Simulation summary

formula	space group	system	theory	remark	result	experiment
ZrTa2C3	P-3m1	-	r²SCAN	-	volume 12 Å³/atom	-
Y2ScInN4	R3m	-3% biaxial strain in the (0001) plane	PBEsol	-	lattice constant a 3.252 Å; lattice constant c 32.78 Å; density 6.533 g/cm³; mean distance to the nearest neighbour 2.301 Å; shortest distance from In to its first shell of neighbours 2.304 Å; longest distance from In to its first shell of neighbours 2.329 Å	-
Zn3InScO6	R3m	-	PBEsol	-	formation energy -2.0 eV/atom	-
In4Te2SeS	P3m1	under biaxial strain of -3% in the (0001) plane	LDA	-	hole mass (harmonic mean over directions) 0.295 m_e	-
W3MoO12	I4mm	uniaxial strain ∥ [001]: +1.6%, transverse dimensions constant	PET-OMat-S (machine-learned potential)	-	energy relative to the unstrained cell 2.248 meV/atom; uniaxial stress, positive in tension 2.958 GPa	-
2H-AlN	-	-	BLYP	-	volume 11 Å³/atom	volume 10.43 Å³/atom (diffraction)
InBP2	R3m	under biaxial strain of +1.5% in the (10-10) plane	PET-OMat-S (machine-learned potential)	-	energy relative to the unstrained cell 4.284 meV/atom; mean in-plane stress, positive in tension 2.571 GPa	-
tetragonal WSi2	I4/mmm	-0.75% biaxial strain in the (100) plane	PBE	-	theoretical band gap 0.0 eV	WSi2 (hexagonal, P6222): band gap 0.4 eV (film, thermal gap from intrinsic region above 800 K, metastable phase, sheet resistivity vs temperature)
In3GaO6	R3	under biaxial strain of -3% in the (0001) plane	PBE	-	volume 12 Å³/atom	-
Cu2SSe	P3m1	under biaxial strain of -0.75% in the (0001) plane	LDA	-	lattice constant a 3.757 Å; lattice constant c 16.71 Å; density 5.808 g/cm³; mean distance to the nearest neighbour 2.240 Å; shortest distance from Cu to its first shell of neighbours 2.190 Å; longest distance from Cu to its first shell of neighbours 2.334 Å	-
Ba2TiRuO6	P4/mmm	-	r²SCAN	doubtful	volume 13 Å³/atom	-
Ir3VO8	Cmmm	-	PBE	-	volume 11 Å³/atom	-
Cd2SeTe	P3m1	-	r2SCANh	-	theoretical smallest direct gap 1.156 eV	-
SiO2	P1	under biaxial strain of -1% in the (001) plane	PET-MAD-S 1.6 (machine-learned potential)	-	volume 17 Å³/atom	unstrained SiO2 (P1): volume 14.74 Å³/atom (diffraction)
Sb2Al3As5	R3m	-	LDA	-	volume 25 Å³/atom	-
Al2TaNbO8	P2	-	MACE-MPA-0 (machine-learned potential)	-	bulk modulus 193 GPa	-
C2Si	P3m1	under biaxial strain of -2.4% in the (0001) plane	PBE	-	static dielectric constant 9	-
NbWS3Te	P3m1	-	rev-vdW-DF2	-	density 6.861 g/cm³; mean distance to the nearest neighbour 2.503 Å; lattice constant a 3.341 Å; lattice constant c 12.53 Å; mean distance from the Nb site to its 6 nearest neighbours 2.480 Å	-
AuZnAl	F-43m	-	MACE-MPA-0 (machine-learned potential)	-	bulk modulus 87 GPa	-
Ba2ZnCoP3	C2/m	-	PBE	-	volume 23 Å³/atom	-
chalcopyrite AgInTe2	-	-	HSE06@PBE	-	theoretical band gap 0.9 eV	band gap 0.95 eV (chalcopyrite)
Ba2TiPbO6	Amm2	+3.6% biaxial strain in the (100) plane	r²SCAN	-	hole mass (harmonic mean over directions) 1.363 m_e	-
PbHgTe2	R-3m	-	PBE	-	formation energy -0.2 eV/atom	-
Sc4YN5	R-3m	-	PBE	-	density 4.643 g/cm³; mean distance to the nearest neighbour 2.287 Å; lattice constant a 3.249 Å; lattice constant c 39.77 Å; mean distance from the Y site to its 6 nearest neighbours 2.376 Å	-
fcc Ni	-	-	WC	-	magnetic moment 0.6 μB/atom	saturation moment per atom 0.6 μB (fcc)
MgMnO2	P3m1	-	rigid-ion Morse (force field)	not the ground state	bulk modulus 96 GPa	-
MoRuGe2	P2_1	-	PBEsol	-	volume 15 Å³/atom	-
CsCl-type LiAg	Pm-3m	-	r²SCAN	doubtful	mean Fermi velocity 9.470 10⁵ m/s	-
NbWMoC3	P3m1	-	PBE	-	density of states within about 0.4 eV of the Fermi level 0.379 states/eV per atom	-
Hf2ZrNbN4	Pmm2	-	PBE	-	density of states within about 0.2 eV of the Fermi level 0.328 states/eV per atom	-
LaBiAl2O6	Fm-3m	-	PBEsol	-	theoretical smallest direct gap 2.160 eV	-
InGa4P5	R3m	pressure: 0.5 GPa	PBEsol	-	lattice constant a 3.897 Å; lattice constant c 47.92 Å; density 4.336 g/cm³; mean distance to the nearest neighbour 2.363 Å; shortest distance from P to its first shell of neighbours 2.338 Å; longest distance from P to its first shell of neighbours 2.531 Å	-